La2Mn2O3Te2 in Immm was studied in GGA-PBEsol, where its formation energy equals -2.0 eV per atom.

In$_{2}$Ga$_{2}$Al$_{2}$Sb$_{5}$As in P1 was studied in MACE-MPA-0 (machine-learned potential), where its formation energy equals -0.2 eV per atom.

MgCdPt$_{2}$In$_{2}$ in P$\bar{4}$m2 was studied in HSE, where its formation energy equals -0.6 eV per atom.

Within RPA@r2SCAN, rutile magnesium fluoride in P4$_{2}$/mnm is found to have a formation energy of -3.8 eV per atom. Experiment gives it a formation enthalpy of -1120 kJ/mol (298 K, thermochemical tables).

Y2SnC in R-3m was studied in PET-OMat-S (machine-learned potential), where its formation energy equals -0.6 eV per atom.

Within DFT-LDA, ordered CdSe$_{0.5}$Te$_{0.5}$ in P3m1 is found to have a formation energy of -0.4 eV per atom.

Within PET-OMat-S (machine-learned potential), Ti$_{2}$GeC MAX phase is found to have a formation energy of -0.8 eV per atom.

Y$_{3}$Pt$_{2}$CuAl$_{3}$ in P$\bar{6}$2m was studied in GGA-PBEsol, where its formation energy equals -0.9 eV per atom.

RhPt$_{3}$ in P4/mmm was studied in SevenNet-l3i5 (machine-learned potential), where its formation energy equals 0.0 eV per atom.

Within SOGGA11, K3AuSe2 in R-3c (remark: doubtful: it includes the strain energy of another functional's geometry) is found to have a formation energy of -0.8 eV per atom.

Within vdW-DF-C09, GeHfO$_{3}$ in R3m (remark: doubtful: it includes the strain energy of another functional's geometry) is found to have a formation energy of -2.7 eV per atom.

LaHf2Cu3In6 in C2/m was studied in HSE, where its formation energy equals -0.2 eV per atom.